DFT (PBEsol) gives BaAg2GeS4 [I-42m] (+1% biaxial strain in the (001) plane) a lattice constant a of 6.801 Å, a lattice constant c of 7.961 Å, a density of 4.997 g/cm³, a mean distance to the nearest neighbour of 2.443 Å, a shortest distance from Ag to its first shell of neighbours of 2.573 Å and a longest distance from Ag to its first shell of neighbours of 2.573 Å. As measured, unstrained BaAg2GeS4 (tetragonal, I-42m) has a = 6.834 Å and a density of 4.898 g/cm³ (calculated from X-ray cell).

r2SCAN+rVV10 gives CdSnO2 [P4mm] (on the lattice of MgSnO2) a hole mass (harmonic mean over directions) of 1.699 m_e.

DFT (PBEsol) predicts that VLiSe2 [R-3m, no. 166] (external pressure of 2 GPa) has a volume of 17.4 Å³/atom.

PET-MAD-S 1.6 (machine-learned potential) predicts that NaSb [P4/mmm] has a volume of 25.7 Å³/atom. As measured, NaSb (P21/c) has a volume of 29.80 Å³/atom (diffraction).

DFT (PBEsol) predicts that GaP [R-3m] (+1% biaxial strain in the (11-20) plane, other dimensions held) has a mean distance to the nearest neighbour of 2.300 Å, a shortest distance from Ga to its first shell of neighbours of 2.382 Å and a longest distance from Ga to its first shell of neighbours of 2.475 Å.

r2SCANh predicts that Au4PF [P-43m, no. 215] has a calculated smallest direct gap of 1.373 eV.

hybrid DFT (HSE06) gives TiSi2O6 [C222, no. 21] a calculated smallest direct gap of 5.955 eV.

PW91 predicts that InCu2ScO4 [P-3m1, no. 164] has a mean electron effective mass of 0.49 m_e.

DFT (r2SCAN) predicts that CoCa2F6 [Cmce, no. 64] has a largest spin moment on one atom of 2.750 μB.

revPBE gives an ultrathin sheet of GaInTe2 a mean in-plane Young's modulus of the sheet of 43.93 N/m.

optB88-vdW predicts that Ru4LaP12 [Im-3, no. 204] (under biaxial strain of -0.5% in the (001) plane) has an energy relative to the unstrained cell of 0.793 meV/atom and a mean in-plane stress, positive in tension of -1.635 GPa.

PBE+D3(BJ) predicts that Hf3SSe5 [P3m1, no. 156] has a bulk modulus of 38 GPa.